Computed values

| formula | symmetry | functional | remark | calculated band gap [eV] | expt. |
|---|---|---|---|---|---|
| Cs4Bi2CdCl12 | R-3m | r2SCAN+rVV10 | - | 3.34 | optical gap 3.33 eV (powder, diffuse reflectance) |
| potassium magnesium carbonate (K2Mg(CO3)2) | No. 166 | r²SCAN | - | 4.90 | - |
| iodyl fluoride (IO2F) | No. 19 | r2SCAN+rVV10 | - | 3.39 | - |
| Cd3Te2S | No. 156 | r2SCAN+rVV10 | - | 0.55 | - |
| Ba2VS4 | No. 11 | r2SCAN+rVV10 | - | 0.22 | - |
| Cu3NiF6 | No. 2 | r2SCAN+U | - | 0.00 | - |
| Mg2NiO3 | No. 164 | r2SCAN+U | - | 3.87 | - |
| InCrSbO6 | No. 102 | r2SCAN+U | - | 0.59 | - |
| RhSn2 | No. 64 | r²SCAN | - | 0.00 | RhSn2 (C16, I4/mcm): band gap 0 eV (a metal, no gap) |
| Li2Sr6Cr2ON8 | No. 2 | r²SCAN | - | 2.01 | - |
| SrCoP2O7 | P21/c | r2SCAN+U | - | 3.81 | - |
| MoPd4 | I4/m | r²SCAN | - | 0.00 | - |
| SrMnGe2O6 | No. 15 | r2SCAN+U | - | 1.97 | band gap 3.39 eV (powder, diffuse reflectance) |
| BaSr2Cr2O8 | C2 | r2SCAN+U | - | 0.50 | - |
| K2Ni2Se5 | No. 15 | r2SCAN+rVV10 | - | 0.00 | - |
| PrBi2O4Cl | No. 123 | r²SCAN | 4f levels left out | 1.70 | - |
| Ag3Bi3SnS8 | R-3m | r²SCAN | - | 0.72 | - |
| WMoSe3S | No. 187 | r2SCAN+rVV10 | - | 0.68 | - |
| FrAuCl3 | No. 139 | r2SCAN+rVV10 | - | 0.65 | - |
| HfTi3N4 | No. 65 | r²SCAN | - | 0.00 | - |
| Ag6SiF12 | No. 148 | r²SCAN | - | 0.00 | - |
| CaGa2O4 | Ama2 | r²SCAN | - | 3.25 | - |
| palladium(II) hexafluoroantimonate (PdSb2F12) | No. 2 | r2SCAN+rVV10 | - | 0.88 | - |
| CaSn2N2 | No. 166 | r2SCAN+rVV10 | - | 1.46 | - |